First-principles data

With PBEsol on HSE06 bands + spin-orbit coupling, we obtain for tetragonal Ga₃AlN₄ (I4̄2m, #121) a mean mobility of electrons over crystal directions at 300 K of 1237 cm² V⁻¹ s⁻¹, a μn (⊥ c, T = 300 K) of 1262 cm² V⁻¹ s⁻¹, a c-axis electron mobility μn (300 K) of 1187 cm² V⁻¹ s⁻¹, a μe along the stress axis at 300 K of 1187 cm² V⁻¹ s⁻¹ and a μn (⊥ stress, avg., 300 K) of 1262 cm² V⁻¹ s⁻¹. Experiment gives Al0.25Ga0.75N (alloy, amorphous) an electron mobility of 63.1 cm²/(V s) (film, 4.6e+10 carriers per cm³, Hall mobility, undoped, pulsed laser deposited).

With PBEsol on HSE06 bands + spin-orbit coupling, we obtain for zinc-blende CdSe (F-43m) a mean mobility of electrons over crystal directions at 300 K of 753.0 cm² V⁻¹ s⁻¹, a mean μe in the strained plane at 300 K of 753.0 cm² V⁻¹ s⁻¹, an electron drift mobility at 300 K, perpendicular to the strain plane of 753.0 cm² V⁻¹ s⁻¹, a μp at 300 K (isotropic average) of 47.61 cm² V⁻¹ s⁻¹, a μh (strain-plane average, 300 K) of 47.61 cm² V⁻¹ s⁻¹ and a hole mobility μ⊥ at 300 K (perpendicular to the strain plane) of 47.61 cm² V⁻¹ s⁻¹. In the lab, it shows an electron mobility of 500 cm²/(V s) (β, single crystal, 300 K, largest measured, nearly pure) and a hole mobility of 10 cm²/(V s) (zincblende, intrinsic).

Calculations on cubic trilithium nitride (Li₃N) (Pm3̄m, #221) with PBEsol on HSE06 bands + spin-orbit coupling yield a mean mobility of electrons over crystal directions at 300 K of 509.6 cm² V⁻¹ s⁻¹, a μe along the stress axis at 300 K of 509.6 cm² V⁻¹ s⁻¹, a μn (⊥ stress, avg., 300 K) of 509.6 cm² V⁻¹ s⁻¹, a μp at 300 K (isotropic average) of 28.78 cm² V⁻¹ s⁻¹, a μh along the stress axis at 300 K of 28.78 cm² V⁻¹ s⁻¹ and a mean hole mobility transverse to the applied stress at 300 K of 28.78 cm² V⁻¹ s⁻¹.

With PBEsol on HSE06 bands + spin-orbit coupling, we obtain for GaAl2N3 (I-4m2) (-1.5% uniaxial strain along [001]) a mean mobility of electrons over crystal directions at 300 K of 507.8 cm² V⁻¹ s⁻¹, a μe along the stress axis at 300 K of 572.2 cm² V⁻¹ s⁻¹, a μn (⊥ stress, avg., 300 K) of 475.6 cm² V⁻¹ s⁻¹, a μp at 300 K (isotropic average) of 35.19 cm² V⁻¹ s⁻¹, a μh along the stress axis at 300 K of 33.67 cm² V⁻¹ s⁻¹ and a mean hole mobility transverse to the applied stress at 300 K of 35.94 cm² V⁻¹ s⁻¹.

Calculations on tetragonal MgGa₂SiN₄ (I4̄2m, #121) with PBEsol on HSE06 bands + spin-orbit coupling yield a mean mobility of electrons over crystal directions at 300 K of 647.8 cm² V⁻¹ s⁻¹, a μn (⊥ c, T = 300 K) of 680.3 cm² V⁻¹ s⁻¹, a c-axis electron mobility μn (300 K) of 582.9 cm² V⁻¹ s⁻¹, a μp at 300 K (isotropic average) of 59.68 cm² V⁻¹ s⁻¹, a hole mobility perpendicular to the c axis at 300 K of 47.41 cm² V⁻¹ s⁻¹ and a c-axis hole mobility at 300 K of 84.24 cm² V⁻¹ s⁻¹.

Calculations on cubic HfPtSi (F4̄3m, #216) (uniaxial strain ε = -1% along [001]) with PBEsol on HSE06 bands + spin-orbit coupling yield a mean mobility of electrons over crystal directions at 300 K of 56.29 cm² V⁻¹ s⁻¹, a μe along the stress axis at 300 K of 48.78 cm² V⁻¹ s⁻¹, a μn (⊥ stress, avg., 300 K) of 60.04 cm² V⁻¹ s⁻¹, a μp at 300 K (isotropic average) of 141.1 cm² V⁻¹ s⁻¹, a μh along the stress axis at 300 K of 149.2 cm² V⁻¹ s⁻¹ and a mean hole mobility transverse to the applied stress at 300 K of 137.1 cm² V⁻¹ s⁻¹.

With PBEsol on HSE06 bands + spin-orbit coupling, we obtain for orthorhombic AlInN₂ (Pmn2₁, #31) a mean mobility of electrons over crystal directions at 300 K of 650.6 cm² V⁻¹ s⁻¹ and a μp at 300 K (isotropic average) of 42.63 cm² V⁻¹ s⁻¹.

With PBEsol on HSE06 bands + spin-orbit coupling, we obtain for half-Heusler LiZnAs (F-43m) a mean mobility of electrons over crystal directions at 300 K of 802.5 cm² V⁻¹ s⁻¹, a μe along the stress axis at 300 K of 802.5 cm² V⁻¹ s⁻¹, a μn (⊥ stress, avg., 300 K) of 802.5 cm² V⁻¹ s⁻¹, a μp at 300 K (isotropic average) of 204.7 cm² V⁻¹ s⁻¹, a μh along the stress axis at 300 K of 204.7 cm² V⁻¹ s⁻¹ and a mean hole mobility transverse to the applied stress at 300 K of 204.7 cm² V⁻¹ s⁻¹. In the lab, it shows an electron mobility of 4.8 cm²/(V s) and a hole mobility of 30 cm²/(V s) (1e+17 carriers per cm³, 295 K, Hall mobility, Hall effect).

Calculations on tetragonal KLiZnSe₂ (I4̄m2, #119) with PBEsol on HSE06 bands + spin-orbit coupling yield a mean mobility of electrons over crystal directions at 300 K of 132.9 cm² V⁻¹ s⁻¹, a μn (⊥ c, T = 300 K) of 140.6 cm² V⁻¹ s⁻¹ and a c-axis electron mobility μn (300 K) of 117.6 cm² V⁻¹ s⁻¹.

Calculations on ScInN2 (I41/amd) with PBEsol on HSE06 bands + spin-orbit coupling yield a mean mobility of electrons over crystal directions at 300 K of 804.9 cm² V⁻¹ s⁻¹, a μn (⊥ c, T = 300 K) of 616.1 cm² V⁻¹ s⁻¹, a c-axis electron mobility μn (300 K) of 1182 cm² V⁻¹ s⁻¹, a mean μe in the strained plane at 300 K of 616.1 cm² V⁻¹ s⁻¹ and an electron drift mobility at 300 K, perpendicular to the strain plane of 1182 cm² V⁻¹ s⁻¹.

With PBEsol on HSE06 bands + spin-orbit coupling, we obtain for hexagonal cadmium monosulfide a mean mobility of electrons over crystal directions at 300 K of 386.7 cm² V⁻¹ s⁻¹, a μn (⊥ c, T = 300 K) of 390.5 cm² V⁻¹ s⁻¹, a c-axis electron mobility μn (300 K) of 379.0 cm² V⁻¹ s⁻¹, a μe along the stress axis at 300 K of 379.0 cm² V⁻¹ s⁻¹, a μn (⊥ stress, avg., 300 K) of 390.5 cm² V⁻¹ s⁻¹ and a μp at 300 K (isotropic average) of 23.91 cm² V⁻¹ s⁻¹. Experimentally, it has an electron mobility of 300 cm²/(V s) (hexagonal, 300 K), an electron mobility of 265 cm²/(V s) (in the basal plane, 295 K, drift mobility, time of flight), an electron mobility of 300 cm²/(V s) (1.4e+17 carriers per cm³, 300 K, Hall mobility, d.c. Hall effect) and a hole mobility of 50 cm²/(V s) (hexagonal, 300 K, highest reported).

Calculations on wurtzite boron monophosphide with PBEsol on HSE06 bands + spin-orbit coupling (remark: doubtful) yield a mean mobility of electrons over crystal directions at 300 K of 3566 cm² V⁻¹ s⁻¹, a μn (⊥ c, T = 300 K) of 2827 cm² V⁻¹ s⁻¹, a c-axis electron mobility μn (300 K) of 5044 cm² V⁻¹ s⁻¹, a mean μe in the strained plane at 300 K of 2827 cm² V⁻¹ s⁻¹, an electron drift mobility at 300 K, perpendicular to the strain plane of 5044 cm² V⁻¹ s⁻¹ and a μp at 300 K (isotropic average) of 2018 cm² V⁻¹ s⁻¹. Experiment gives BP (zincblende, F-43m) an electron mobility of 40 cm²/(V s) (300 K, approximate), an electron mobility of 120 cm²/(V s) (300 K, drift mobility) and a hole mobility of 500 cm²/(V s) (300 K, heavy holes).